Simulation summary

A neutral S vacancy (site 4 of 4) in MgZn4S4Se in Cm (30-atom cell, from the pure elements) was studied in MACE-MPA-0 (machine-learned potential), where its formation energy E_f equals 3.82 eV.

Within DFT (PBE), Co3Mn in Pmmm (remark: without LO-TO splitting) is found to have a top zone-centre optical mode of 247 cm⁻¹.

Within RPBE, Al2GaN6Sc3 in C2/m is found to have a direction-averaged hole mass mh (harmonic mean) of 0.287 m0.

Within PET-MAD-S 1.6+D3(BJ) (machine-learned potential), the neutral point defect Si_Ge in As4GeSiZn2 in I-4 (40-atom cell, chemical potentials of the pure elements) is found to have a formation energy E_f of -0.21 eV.

Within r2SCAN meta-GGA, GeSi7 in Cm is found to have a cell parameter a of 12.82 Å, a unit cell dimension b of 3.869 Å, a c of 6.696 Å and an angle β between the conventional lattice vectors a and c of 100.0 °.

Within MACE-MPA-0 (machine-learned potential), Pb2Se3Sn in I4/mmm is found to have a cell volume per atom of 29.4 A^3/atom.

Within rev-vdW-DF2, a sheet of SnBiSbTe4 in R3m (1 layer) is found to have an EA of 4.48 eV.

Within DFT (PBE), the (100) surface of orthorhombic N2SiZn in Pna2_1 (thickness t = 7.9 Å) is found to have an EA of 3.33 eV.

The (100) surface of Cu2Si2Th in I4/mmm (thickness t = 6.1 Å) was studied in r2SCAN meta-GGA, where its WF equals 4.23 eV.

Within DFT (PBE), the neutral point defect V_Fe in alpha-BiFeO3 (30-atom cell, chemical potentials of the pure elements) is found to have a formation energy E_f of 3.04 eV.

Within PET-OMat-S (machine-learned potential), the neutral point defect V_C (next to 1 Si) in C3GeSi3Sn in P3m1 (32-atom cell, chemical potentials of the pure elements) is found to have a formation energy E_f of -0.44 eV.

As substituting for Ge (next to 1 Ge and 3 Sn) in SnGe3 in R3m (1 in 21) was studied in DFT (PBEsol), where its substitution energy E_sub equals 0.19 eV.

Within DFT (PBE), the (010) surface of Ge4NbTi in Amm2 (thickness t = 5.6 Å) is found to have a surface energy of 1.44 J m⁻².

Within r2SCAN+D3(BJ), AlInPSb in R3m (remark: doubtful: it includes the strain energy of another functional's geometry) is found to have an E_f of -0.32 eV/atom.

AuCuSn2 in P-3m1 was studied in SevenNet-l3i5 (machine-learned potential), where its cell volume per atom equals 21.4 A^3/atom.

The (010) surface of HfN3TiZr in Imm2 (thickness t = 4.4 Å) was studied in DFT (PBE), where its WF equals 1.94 eV.

Within HSE06@PBE, RbLaO2 in R-3m is found to have a calculated direct gap Eg,dir of 5.047 eV.

Within vdW-DF-C09, the neutral point defect Cu_i in Ba2O3Sr in P-3m1 (24-atom cell, chemical potentials of the pure elements) (remark: doubtful: it includes the strain energy of another functional's geometry) is found to have a formation energy E_f of 3.69 eV.

The neutral point defect V_Ga (site 3 of 4) in Ga4InP5 in Cm (30-atom cell, chemical potentials of the pure elements) was studied in DFT (PBEsol) (remark: doubtful), where its formation energy E_f equals 4.20 eV.

Within PET-OMAD-S (machine-learned potential), the (110) surface of Zr2CN in P4/mmm (7.0 Å film) is found to have a surface energy of 1.65 J m⁻².

Within DFT (PBE), LaY2LuO6 in Cm is found to have a D_calc of 6.841 g/cm³, an avg. NN distance rNN of 2.254 Å, a cell parameter a of 13.44 Å, a unit cell dimension b of 3.631 Å, a c of 6.590 Å and an angle β between the conventional lattice vectors a and c of 117.4 °.

The (110) surface of CrNbP2W2 in P4mm (thickness t = 9.0 Å) was studied in r2SCAN meta-GGA (remark: doubtful), where its DOS near EF (about ±0.2 eV) equals 0.565 states/eV per atom.

zinc-blende SZn in F-43m was studied in PBEsol+D3(BJ), where its cell volume per atom equals 18.6 A^3/atom. In the lab, SZn (F-43m) shows a volume of 19.78 Å³/atom (diffraction).

Within optB88-vdW, a freestanding sheet of α-OSn in P4/nmm (1 layer thick) is found to have a calculated electronic band gap of 3.10 eV. Measurements on OSn (P4/nmm) find an optical gap of 4.2 eV (nanostructure, 1 layer, electron energy-loss onset).